Simulation summary

Rh3Th7 [P63mc, #186]; optB88-vdW; ΔE_f: -0.60 eV per atom; vs measured: formation enthalpy = -757.3 kJ/mol (hexagonal, 298 K)
Co2FeSi [Fm-3m]; OFR2; volume per atom: 10.8 Å³/atom
hcp Ho; revPBE (remark: 4f moments left out); magnetic moment per atom: 0.00 Bohr magnetons per atom; vs measured: saturation moment per atom = 10.34 μB (magnetization)
bixbyite Gd2O3; revPBE; lattice parameter a: 10.923 Å; vs measured: a = 10.813 Å
D024 Ni3Ti; rev-vdW-DF2; volume per atom: 11.5 Å³/atom; vs measured: volume = 11.67 Å³/atom (diffraction)
CuSiO3·H2O [R-3]; RPBE; elastic constant C33: 142 GPa; elastic constant C44: 36.5 GPa; elastic constant C66: 35.3 GPa
B2 CoZr; vdW-DF3-opt2; lattice parameter a: 3.157 Å; vs measured: a = 3.197 Å (B2)
scheelite-type WPbO4 [I41/a, #88], based on the r²SCAN-rVV10 crystal structure; r²SCAN (remark: of the electrons alone, at long wavelengths); refractive index (RI): 2.16; optical anisotropy Δn: 0.0653; vs measured: refractive index = 2.2 (stolzite, at 589 nm, natural mineral), size of the birefringence = 0.08 (stolzite, at 589 nm)
Zr2Co [I4/mcm]; PBE; volume per atom: 18.4 Å³/atom; vs measured: volume = 18.62 Å³/atom (diffraction)
B20 CoSi [P213, #198]; OFR2; elastic constant C33: 410 GPa; elastic constant C44: 128 GPa; elastic constant C66: 128 GPa; vs measured: C44 = 115.9 GPa (single crystal, 300 K)
Cs5P5Se12 [P-4, #81]; revPBE; lattice parameter a: 14.817 Å; cell length c: 8.062 Å; vs measured: a = 13.968, c = 7.546 Å (292 K, diffraction)
mullite-type Mn2BiO5; MS2, Reuss's bound, as under hydrostatic pressure; bulk modulus B: 147 GPa; vs measured: bulk modulus = 138 GPa (synchrotron powder XRD in diamond anvil cell)
InTi2C [P63/mmc, #194]; revTPSS (remark: without LO-TO splitting); highest-frequency Γ mode without LO–TO splitting: 649 cm⁻¹
B1 MgO; HSEsol; T_D: 965 K; vs measured: Debye temperature = 946 K (calorimetric, low-temperature limit)
AuCu3-type Pd3Lu; r2SCAN0; volume per atom: 16.5 Å³/atom; vs measured: volume = 16.43 Å³/atom (diffraction)
ThSi2-type BaGe2; r2SCAN+rVV10; ΔE_f: -0.61 eV per atom